Simulation summary

Formula, Symmetry, Case, Method, Atomic volume [Å3/atom], measured
Hf3Ga, "Pm-3n, #223", -, LDA, 18.9, -
BeZn3SeS3, "Pmm2, #25", -, PET-MAD-S 1.6+D3(BJ) (machine-learned potential), 18.6, -
CuAl3As2Se2, "P-4m2, #115", -, r2SCAN+D3(BJ)-ATM, 22.0, -
AlTaPt2, Pmm2, -, PET-OMAD-S (machine-learned potential), 15.4, -
Cu2Al2Se3S, "C2, #5", -, HSE06, 21.1, -
KAu2PSe4, "I222, #23", -, SevenNet-l3i5 (machine-learned potential), 29.6, -
BaSr3Mg2As4, "Cm, #8", +0.75% [001] uniaxial strain, PBEsol, 29.1, -
MnFe2Co3, "P4/mmm, #123", -, r2SCAN+rVV10, 11.4, -
VCr, Pm-3m, -, PBEsol, 11.9, -
AgIr7, "P4/mmm, #123", biaxially strained by -1.5% in the (110) plane, BLYP, 15.5, -
LaPt2Al, R-3m, -, r2SCAN, 20.9, -
In5P2As2Sb, "R3m, #160", -, GFN1-xTB (tight binding), 28.5, -
Al2O3, R-3, -, LDA, 8.8, Al2O3 (R-3c): volume 8.49 Å³/atom (diffraction)
NbRh3Cd2, "P4/mmm, #123", -, HSE06, 16.2, -
yttrium orthoscandate, "Imma, #74", -, OFR2, 12.4, -
InGa2AlAs4, R3m, -, PBEsol, 24.1, -
SrRu2Si2, "I4/mmm, #139", -, LDA, 17.3, -
Nb6CN2, "P-31m, #162", -, LDA, 13.2, -
V3ZnCu, I4mm, -, MS-B86bl, 13.1, -
TiVW, "P3m1, #156", -, LAK, 15.8, -
Au3Li, "Fmmm, #69", -, PET-OMat-S (machine-learned potential), 16.9, Au3Li (Pm-3m): volume 15.68 Å³/atom (diffraction)
Tl2SeI4, "I4/mmm, #139", -, PET-OMAD-S (machine-learned potential), 38.5, -
InGa3Te3Se, "P3m1, #156", biaxially strained by +0.75% in the (0001) plane, rVV10, 31.8, -
AgAuCuSbSe4, "I-4, #82", -, BEEF-vdW, 27.3, -